DFT results

tetragonal AlNaSi (P4/nmm, tetragonal) by DFT (PBEsol) => lattice constant a 4.106 Å, lattice constant c 7.301 Å, density 2.106 g/cm³, mean distance to the nearest neighbour 2.745 Å [expt.: a = 4.135, c = 7.379 Å (diffraction)]
tetragonal In4P3As (I-42m, tetragonal) by DFT (PBEsol) => transverse speed of sound in a polycrystal 2.485 km/s, elastic Debye temperature 278.3 K